Computed values

Crystal, Symmetry, Case, observed, Method, Result
O5PV, No. 44, temperature: 300, -, DFT-r2SCAN, "largest eigenvalue of κ_lat (r2SCAN, phonon BTE, T = 300 K) 6.28 W/m-K; isotropic average of the lattice thermal conductivity tensor at room temperature without isotopic disorder (phonon Boltzmann equation, r2SCAN meta-GGA) 4.66 W/m-K; τ_4ph⁻¹/τ_tot⁻¹ for heat-carrying modes (r2SCAN-BTE, T = 300 K) 17.8 %; Λ50 at room temperature (phonon BTE, r2SCAN) 10.8 nm; κph,a (300 K, r2SCAN BTE) 6.12 W/m-K; r2SCAN lattice thermal conductivity κL in the b direction at room temperature from the phonon Boltzmann equation 6.28 W/m-K"
B8CrFe, No. 14, -, -, DFT-r2SCAN, heat of formation -0.2 eV/atom
SbBO4, I41/amd, temperature: 300, -, DFT-r2SCAN, "largest eigenvalue of κ_lat (r2SCAN, phonon BTE, T = 300 K) 28.43 W/m-K; isotropic average of the lattice thermal conductivity tensor at room temperature without isotopic disorder (phonon Boltzmann equation, r2SCAN meta-GGA) 24.49 W/m-K; τ_4ph⁻¹/τ_tot⁻¹ for heat-carrying modes (r2SCAN-BTE, T = 300 K) 2.5 %; Λ50 at room temperature (phonon BTE, r2SCAN) 75.8 nm; κph,a (300 K, r2SCAN BTE) 22.23 W/m-K; r2SCAN lattice thermal conductivity κL in the b direction at room temperature from the phonon Boltzmann equation 22.23 W/m-K"
KAuTe, P63/mmc, (11-24) surface, -, DFT-r2SCAN, E_surf 0.2 J/m2
Cl2N6Zr7, No. 164, spin-orbit: if heavy, -, DFT-r2SCAN, "intrinsic (phonon-limited) resistivity along the easy transport direction at room temperature 55.06 micro-ohm cm; resistivity anisotropy ρ_max/ρ_min 47.30; phonon-limited resistivity at 77 K from the Ziman formula (r2SCAN, including any spin-orbit correction) 11.33 micro-ohm cm; r2SCAN phonon-limited temperature coefficient of resistivity α at room temperature with any correction for spin-orbit coupling 0.392 % per K; Drude relaxation time at room temperature (r2SCAN, with any spin-orbit correction) 3.4 fs; r2SCAN plasma energy including any spin-orbit correction 4.20 eV"
GeK2Te4, No. 62, -, GeK2Te4 (P21/c): volume 37.42 Å³/atom (diffraction), DFT-r2SCAN, average volume per atom 37 Å3/atom
Ag2CdSe4Sn, No. 7, -, -, "strained cells' levels (r2SCAN, without spin-orbit coupling)", hole deformation potential Ξh 2.7 eV
MgNiSi(112) surface, No. 62, nonmagnetic calculation, -, DFT-r2SCAN, electron work function 4.1 eV